Calculated properties

crystal, space group, system, experimental value, method, remark, result
B1 lead monoselenide, -, "(001) facet, 6.2 Å thick film", -, r²SCAN, -, mean distance to the nearest neighbour 2.792 Å; distance between the film's outermost nuclei 2.827 Å; shortest distance between two atoms 2.792 Å
NaYAgIn, -, "film with its surfaces parallel to the (110) planes, around 8 angstroms thick, outermost indium swapped out for zinc", -, LDA, -, theoretical band gap 0.00 eV
AlIn3P2AsSb, Cm, -, -, PBE, doubtful: it includes the strain energy of another functional's geometry, energy of mixing from In4P2AsSb and Al4P2AsSb in the Pm structure 10.39 meV/atom
Mg6ZnCdO8, Cm, -, -, PBEsol, -, density 3.788 g/cm³; mean distance to the nearest neighbour 1.982 Å; lattice constant a 10.39 Å; lattice constant b 6.634 Å; lattice constant c 7.735 Å; β of the conventional cell 132.0 °
In4Te3S, -, 2D form, -, PBE0@PBE, -, theoretical band gap 2.54 eV
defect chalcopyrite cadmium selenogallate, -, -, -, r²SCAN, -, formation energy -0.75 eV per atom
Li5TaO5, C2/m, "point defect W_Ta, 1 out of 6", -, PBEsol0, -, theoretical widest gap near the Fermi level 3.208 eV; theoretical gap between filled and empty levels 2.307 eV; net spin moment of the cell 1 μB; largest spin moment on one atom 0.401 μB
NiAs-type BiNi, -, "(10-10) facet, 7.1 Å thick film", "bulk BiNi (B8_1, P63/mmc): band gap 0 eV (a metal, no gap)", PBEsol, -, theoretical band gap 0.00 eV
In2Ga2Te3Se, -, 2D form, -, PBEsol, doubtful, electron affinity 3.81 eV
W2S3Te, Pmc21, "sheet, 1 layer", -, r2SCAN+rVV10, -, electron effective mass 0.44 electron masses
Cs2ClBr, P4/mmm, -, -, PBE, -, theoretical band gap 4.48 eV
MgGeAsP, I2_12_12_1, -, -, PBE, -, theoretical band gap 1.06 eV
BaSrHfTiO6, Pmmm, -, -, PBE, -, density 6.713 g/cm³; mean distance to the nearest neighbour 2.179 Å; lattice constant a 4.094 Å; lattice constant b 5.750 Å; lattice constant c 5.751 Å; mean distance from Hf to its 6 nearest neighbours 2.073 Å
SnGe3, R3m, "neutral point defect Va_Ge (next to 3 Ge and 1 Sn), supercell of 28 atoms", -, PBEsol, -, mean outward shift of the defect site's first shell of neighbours -0.507 Å; largest shift of a host atom 2.085 Å
delta-hafnium(III) nitride, -, -, "Poisson's ratio 0.28 (sound velocity), Debye temperature 421 K (B1, calorimetric, computed per mole of metal atoms, not per mole of all atoms, low-temperature specific heat)", PBEsol, -, Poisson's ratio (Hill average) 0.252; longitudinal speed of sound in a polycrystal 6.043 km/s; transverse speed of sound in a polycrystal 3.478 km/s; elastic Debye temperature 510.9 K
gamma-InSe, R3m, "Si substituting for In (site 1 of 2), 1 in 14", "undoped InSe (rhombohedral, R3m): band gap 1.32 eV (indirect)", PBE+D3(BJ), -, theoretical widest gap near the Fermi level 0.255 eV; theoretical gap between filled and empty levels 0.000 eV